Simulation summary

Crystal  Symmetry  System  Theory  Remark  Result  measured
sodium indate (NaInO₂)  No. 166  -  MACE-MPA-0 (machine-learned potential)  without LO-TO splitting  top zone-centre optical mode 458 cm⁻¹  -
Zr₃GeO₈  No. 25  -  MACE-MPA-0 (machine-learned potential)  without LO-TO splitting  top zone-centre optical mode 773 cm⁻¹  -
cubic barium titanate  -  biaxially strained by -4.5% in the (110) plane, cell otherwise fixed  PBEsol  -  average electron effective mass 0.50 m₀  unstrained BaTiO3 (P4mm): electron mass 6.5 m_e
ordered In₀.₂₅Ga₀.₇₅N  No. 115  +2.4% equibiaxial strain in (001)  PBEsol  -  perpendicular strain ε_⊥ along the (001) normal -2.802 %  -
Sn3Si2Ge5  R3m  +1.6% uniaxial strain along [0001]  GFN1-xTB (tight binding)  -  cell volume per atom 26.2 Å^3/atom  -
beta-silicon nitride  -  -  PBEsol  -  hole effective mass (harmonic mean over directions) 1.006 m₀  -
AgNaO  No. 139  +1% axial strain in the [001] direction  PBE  -  cell parameter a 9.540 Å; length of lattice vector c 4.740 Å; density 4.522 g/cm³; average distance from each atom to its closest neighbor 2.183 Å; shortest bond length from Na to its first coordination sphere 2.388 Å; maximum first-shell bond length around sodium 2.388 Å  unstrained AgNaO (I4/mmm): a = 9.52, c = 4.617 Å
Bi₂HfSrSb₄  No. 123  +3% equibiaxial strain in (001)  r2SCAN  doubtful: it includes the strain energy of another functional's geometry  energy difference ΔE with respect to the unstrained lattice -3.206 meV per atom  -
strontium titanate (SrTiO₃)  No. 99  -  GW (G0W0@LDA)  -  computed E_g 3.48 eV  SrTiO3 (perovskite): band gap 3.2 eV (approximate value)
Sn₂ZrS₆  No. 164  -  HSE06  -  computed direct gap E_g,dir 2.323 eV  -
WHfC₂  No. 166  -  PBEsol  -  density of states within about 0.4 eV of the Fermi energy 0.283 states/eV per atom  -
ordered Bi₂S₁.₅Te₁.₅  -  2D slab  HSE06  -  computed direct gap E_g,dir 1.786 eV  -
Sn5Ge7Si4  P3m1  -  PBEsol  -  cell parameter a 4.139 Å; length of lattice vector c 27.44 Å; density 4.955 g/cm³; average distance from each atom to its closest neighbor 2.492 Å  -
Cd₂HgS₂Se  No. 156  -  vdW-DF-cx  without LO-TO splitting  top zone-centre optical mode 284 cm⁻¹  -
Nb₅ZrN₆  No. 65  -  WC  -  cell volume per atom 10.9 Å^3/atom  -
AgP2SbSe6  C2  -  PBE+D3(BJ)  -  density 5.085 g/cm³; average distance from each atom to its closest neighbor 2.330 Å; cell parameter a 6.524 Å; b-axis lattice constant 11.48 Å; length of lattice vector c 6.996 Å; conventional unit-cell parameter β 107.4 deg  -
HfZr2CN2  P3m1  +2.4% uniaxial strain along [0001]  rSCAN  -  density of states within about 0.2 eV of the Fermi energy 0.268 states/eV per atom  -
Al₂SbI  No. 187  -  LDA  -  formation energy from the elements 0.07 eV atom⁻¹  -
Mo₃TiS₆Se₂  -  2D slab, biaxial strain ε_∥ = +1%  HSE06  doubtful: the step to a band edge, which was taken from another method's bands, may not hold here  EA 5.77 eV  -
GaAu₃Ag₃Sb  No. 160  -  LDA  doubtful: it includes the strain energy of another functional's geometry  formation energy from the elements 0.06 eV atom⁻¹  -
NiSr₂B₂O₆  No. 14  -  PBE+U  -  formation energy from the elements -2.81 eV atom⁻¹  -
TaInS2  P63/mmc  -  HSE06  -  computed E_g 0.00 eV  -
ordered In₀.₂Al₀.₈P  No. 160  -1% axial strain in the [0001] direction  PBE  -  static relative permittivity 11.0  -
TaW  Pm-3m  -  LDA  -  density of states within about 0.4 eV of the Fermi energy 0.699 states/eV per atom  -
ZrNbCN  P4/mmm  -  PBEsol  without LO-TO splitting  top zone-centre optical mode 600 cm⁻¹  -
TlLaMg  No. 189  +0.8% axial strain in the [112̄0] direction  PET-OMAD-S (machine-learned potential)  -  energy difference ΔE with respect to the unstrained lattice -0.054 meV per atom; uniaxial stress (+ tensile, − compressive) 0.331 GPa  -
GaSrGeH  No. 156  -  PBE  -  cell volume per atom 19.8 Å^3/atom  -
barium iron niobate (Ba₂FeNbO₆)  No. 123  -  revPBE  -  density of states within about 0.2 eV of the Fermi energy 0.221 states/eV per atom; spin polarization near the Fermi level -56.29 %; largest on-site spin moment 3.619 μB  -
monoclinic ZrO2  P21/c  +2.25% biaxial strain in the (001) plane  PBE  -  cell parameter a 5.292 Å; b-axis lattice constant 5.346 Å; length of lattice vector c 5.281 Å; density 5.576 g/cm³; average distance from each atom to its closest neighbor 2.124 Å; shortest bond length from O to its first coordination sphere 2.092 Å  ZrO2 (P21/c): a = 5.147, b = 5.205, c = 5.319 Å (powder XRD, on the paper's own axes); unstrained ZrO2 (baddeleyite, P21/c): density 5.85 g/cm³
HfGe₂VO₈  No. 21  -  PBE  -  formation energy from the elements -2.19 eV atom⁻¹  -
MoW₂N₃  No. 155  ordering with R32 symmetry, 42% of pairs unlike  PBEsol  -  density 13.98 g/cm³; average distance from each atom to its closest neighbor 2.163 Å; cell parameter a 4.921 Å; length of lattice vector c 17.18 Å  -
PbIr  No. 221  -  PBEsol  -  formation energy from the elements 0.61 eV atom⁻¹  -